orthorhombic ZrAsS [Immm] / HSE06+D3 / density: 6.05 g/cm³ / formation energy with respect to competing phases: -74 meV per atom
α-tungsten(VI) oxide [P4/nmm] / HSE06 / mean atomic volume: 13.9 A^3/atom; vs experiment: volume = 13.83 Å³/atom (diffraction)
rhombohedral Ti4C3O [R-3m] / r²SCAN / bulk modulus B0: 242 GPa
trigonal SrAs2O6 [P-31m] / r2SCANh / ΔHf: -1.94 eV per atom
monoclinic hexavanadium tridecaoxide (V6O13) [C2] / HSE06 / computed smallest valence-to-conduction band separation at the same k-point: 2.11 eV / density: 3.92 g/cm³ / formation energy with respect to competing phases: 16 meV per atom; vs experiment: V6O13 (C2/m): density = 3.91 g/cm³
orthorhombic VWO4 [Pbcn], (001) slab / r²SCAN / E_vac − EF: 4.72 eV
tetragonal CrO(PO4) [P4/n] / r2SCAN+U+rVV10 / mean atomic volume: 10.9 A^3/atom
rhombohedral barium hexafluoroplatinate (BaPtF6) [R-3] / r²SCAN / density: 6.52 g/cm³ / formation energy with respect to competing phases: -207 meV per atom / E_coh per atom: 4.30 eV per atom
Mg2VCl6 [C2/m] / r2SCAN+U+rVV10 / mean atomic volume: 22.0 A^3/atom
monoclinic ordered In0.125Ga0.875N [Cm] / HSE06 / computed energy gap: 2.69 eV
tetragonal YMn8Ga4 [I-4m2] / r²SCAN / ΔHf: -0.18 eV per atom
orthorhombic Mn13Fe3 [Amm2] / r2SCAN+DMFT at 600 K with a fixed double counting / magnetic-ion share of the DMFT DOS at the gap edge where that share is smaller (0 if gapless or if a wide band sets the gap): 0.00 % / mean persistent Mn moment (DMFT): 2.64 Bohr magnetons
hexagonal Ti10Si3As3 [P-62m] / r²SCAN / bulk modulus B0: 142 GPa
hexagonal Sc2GeN [P6_3/mmc] / HSE06 / computed energy gap: 0.00 eV
monoclinic FeCoB2 [P2_1/m] / r²SCAN / maximum local magnetic moment: 1.88 Bohr magnetons / spontaneous magnetization: 0.00 T / abs(P(EF)): 0.00 % / ferromagnetic stabilization energy relative to the lowest competing magnetic order: -46 meV per magnetic atom
orthorhombic Hg3AsBr3 [Pnma] / r2SCAN+rVV10 / bulk modulus B0: 25 GPa